DFT results

Experimentally, GaN (P63mc) has a volume of 11.52 Å³/atom (diffraction). When wurtzite GaN is calculated with WC, the volume is 11 Å³/atom. We ran PET-OMAD-S (machine-learned potential) on orthorhombic SnSi3C2Ge2 (space group Amm2, No. 38) (at 1.5 GPa) and found that its volume is 16 Å³/atom.